Simulation summary

rhombohedral AgCoAsCl (R3m); PBE; heat of formation -0.13 eV atom⁻¹
SnGe3SSe3 (R3m); PBE; heat of formation -0.26 eV atom⁻¹
trigonal In4Sb3As (P3m1); PBE; heat of formation -0.12 eV atom⁻¹
rhombohedral Ga4AlP5 (R3m); PET-MAD-S 1.6 (machine-learned potential); heat of formation -0.57 eV atom⁻¹
tetragonal Sr2TiTaO6 (P4/mmm); PBEsol; heat of formation -3.17 eV atom⁻¹
tetragonal PbZnCdSn2S5 (I4mm); PBE; heat of formation -0.45 eV atom⁻¹
tetragonal Ag2B (P42/mnm); SCAN (remark: doubtful: it includes the strain energy of another functional's geometry); heat of formation 0.81 eV atom⁻¹
NiAs-type cobalt monoarsenide; LDA (remark: doubtful: it includes the strain energy of another functional's geometry); heat of formation -0.33 eV atom⁻¹; vs lab value: CoAs (Pnma): formation enthalpy -40.6 kJ/mol (298.15 K)
tetragonal dicopper antimonide (Cu2Sb) (P4/nmm); LDA (remark: doubtful: it includes the strain energy of another functional's geometry); heat of formation 0.03 eV atom⁻¹; vs lab value: formation enthalpy -12 kJ/mol (thermochemical compilation)
hexagonal Pb3GaPO7 (P63mc); PBE; heat of formation -1.58 eV atom⁻¹
orthorhombic ZrPdSi2 (Pmc21); PBE; heat of formation -0.49 eV atom⁻¹
CaLa2Cu2O6 (I4/mmm); revTPSS (remark: doubtful: it includes the strain energy of another functional's geometry); heat of formation -2.31 eV atom⁻¹
trigonal SnAl2 (P-3m1); SCAN (remark: doubtful: it includes the strain energy of another functional's geometry); heat of formation 0.21 eV atom⁻¹
trigonal Ga3Sc2InN6 (P3m1); PBE; heat of formation -0.54 eV atom⁻¹
orthorhombic PdNiSi2 (Pmn21); PBEsol; heat of formation -0.55 eV atom⁻¹
orthorhombic Nb2WMoSe8 (Imm2); LAK (remark: doubtful: it includes the strain energy of another functional's geometry); heat of formation -0.67 eV atom⁻¹
rhombohedral Ir8GeSi7 (R3); vdW-DF-cx (remark: doubtful: it includes the strain energy of another functional's geometry); heat of formation -0.54 eV atom⁻¹
RuNiSi4 (R-3m); PBE; heat of formation -0.33 eV atom⁻¹
tetragonal AuZr2 (I4/mmm); LDA; heat of formation -0.45 eV atom⁻¹
hexagonal AuCoAs (P-62m); SevenNet-0 (machine-learned potential) (remark: doubtful: it relaxed to a cell whose proportions differ from the given one's by over 8%); heat of formation 0.35 eV atom⁻¹
rhombohedral RuCo (R-3m); PBEsol (remark: not the ground state); heat of formation 0.19 eV atom⁻¹
CsRbAgInF6 (F-43m); PBE (remark: doubtful: it includes the strain energy of another functional's geometry); heat of formation -2.34 eV atom⁻¹
Li2VSe2 (P-4m2), spins ferromagnetic; PBEsol; heat of formation -0.76 eV atom⁻¹
orthorhombic Rb2NiF5 (Cmcm); PBE+U; heat of formation -2.52 eV atom⁻¹
monoclinic silicon diphosphate (SiP2O7) (P21/c); SCAN (remark: doubtful: it includes the strain energy of another functional's geometry); heat of formation -2.54 eV atom⁻¹
monoclinic Nb2TiVO8 (C2/m); PBEsol; heat of formation -2.79 eV atom⁻¹
monoclinic Ta2W2Ge3Si5 (Pm); LAK (remark: doubtful: it includes the strain energy of another functional's geometry); heat of formation -0.09 eV atom⁻¹
trigonal KErH2 (P-3m1); MACE-MPA-0 (machine-learned potential); heat of formation -0.20 eV atom⁻¹
tetragonal Ruddlesden-Popper Sr3Hf2O7 (I4/mmm); PBEsol; heat of formation -3.37 eV atom⁻¹
tetragonal Ba2ZrTiO6 (P4/mmm); r2SCAN; heat of formation -3.49 eV atom⁻¹
WMo3S6Se2 (Cm); LDA (remark: doubtful: it includes the strain energy of another functional's geometry); heat of formation -0.99 eV atom⁻¹
tetragonal BaCaMg2O4 (P4/mmm); PBE; heat of formation -2.40 eV atom⁻¹